We ran r2SCAN+rVV10 on a sheet of H2CoO2 (space group P-3m1) (1 layer) and found that its formation energy is -1.0 eV per atom.
We ran BEEF-vdW on Zr4SnSe10 (space group C2/m) (remark: doubtful: it includes the strain energy of another functional's geometry) and found that its formation energy is -1.1 eV per atom.
When Au2CuSn3 (space group C2/m) is calculated with PET-OMAD-S (machine-learned potential), the formation energy is -0.2 eV per atom.
We ran MACE-MPA-0 (machine-learned potential) on Cu2Ca4S5O (space group C2/m) and found that its formation energy is -1.5 eV per atom.
We ran PBEsol on Ga2Se2Te (space group I41md) and found that its formation energy is -0.5 eV per atom.
We ran rev-vdW-DF2 on ZnPdLa (space group Pnma) (remark: doubtful: it includes the strain energy of another functional's geometry) and found that its formation energy is -0.7 eV per atom.
We ran r2SCAN on Zn2Cu4Si2TeSe7 (space group P1) and found that its formation energy is -0.4 eV per atom.
We ran PET-OMat-S (machine-learned potential) on PdNi2Co2Si10 (space group Imm2) and found that its formation energy is -0.4 eV per atom.
When RhCa3 (space group Pnma) is calculated with TM (remark: doubtful: it includes the strain energy of another functional's geometry), the formation energy is -0.2 eV per atom.
We ran r2SCAN on Hf3TiV2Ta4C10 (space group Pm) and found that its formation energy is -0.8 eV per atom.
When Sc3YO6 (space group Pmn21) is calculated with PBEsol, the formation energy is -3.5 eV per atom.
When SrCo5P2 (space group Immm) is calculated with PBEsol, the formation energy is -0.5 eV per atom.
When CoMn2S6 (space group C2/m) is calculated with r2SCAN+rVV10, the formation energy is -0.7 eV per atom.
When InTa4C3 (space group P63/mmc) is calculated with AM05 (remark: doubtful: it includes the strain energy of another functional's geometry), the formation energy is -0.6 eV per atom.
When GaAl5P4As2 (space group Cm) is calculated with LAK (remark: doubtful: it includes the strain energy of another functional's geometry), the formation energy is -0.7 eV per atom.
We ran r2SCAN on CoSrNa2O4 (space group I-4) and found that its formation energy is -1.8 eV per atom.
When LaPTe (space group Pnma) is calculated with PBEsol, the formation energy is -1.3 eV per atom.
We ran PET-MAD-S 1.6 (machine-learned potential) on Rb3CsF8 (space group Immm) and found that its formation energy is -1.9 eV per atom.
We ran PET-OMAD-S+D3(BJ) (machine-learned potential) on a sheet of Sb2SeTe2 (space group P-1) (1L) and found that its formation energy is 0.0 eV per atom.
When Ni3Co8 (space group C2/m) is calculated with r2SCAN+rVV10 (remark: doubtful: it includes the strain energy of another functional's geometry), the formation energy is 0.0 eV per atom.
When GaCdSbSe (space group R3m) is calculated with PET-OMAD-S (machine-learned potential), the formation energy is -0.3 eV per atom.
We ran MACE-MPA-0 (machine-learned potential) on Sn2Zn4Sc3 (space group P-62m) and found that its formation energy is -0.4 eV per atom.
When La4AgAl (space group P4/mmm) is calculated with MACE-MPA-0 (machine-learned potential), the formation energy is -0.2 eV per atom.
When ZnRhSc2 (space group P4/mmm) is calculated with PBEsol, the formation energy is -0.7 eV per atom.
We ran PET-OMAD-S (machine-learned potential) on IrAu8 (space group I4/mmm) and found that its formation energy is 0.1 eV per atom.
We ran SOGGA11 on Ag2AlGaCl2Br6 (space group P1) (remark: doubtful: it includes the strain energy of another functional's geometry) and found that its formation energy is -0.9 eV per atom.
Measurements on In3Ni2 (P-3m1) find a formation enthalpy of -104 kJ/mol (at 298 K). We ran AM05 on In3Ni2 (space group P-3m1) (remark: doubtful: it includes the strain energy of another functional's geometry) and found that its formation energy is -0.1 eV per atom.
We ran PBEsol on NbTa2TiC4 (space group P4/mmm) and found that its formation energy is -0.8 eV per atom.
When Al2Fe3 (space group Fdd2) is calculated with LDA (remark: doubtful: it includes the strain energy of another functional's geometry), the formation energy is -0.2 eV per atom.
We ran HSE06 on BaTa2As2O11 (space group R-3m) and found that its formation energy is -2.3 eV per atom.
When thortveitite-type scandium disilicate is calculated with RPA@r2SCAN, the formation energy is -3.5 eV per atom.
When Ga6Cu2As3PTe4 (space group Fmm2) is calculated with LDA (remark: doubtful: it includes the strain energy of another functional's geometry), the formation energy is -0.2 eV per atom.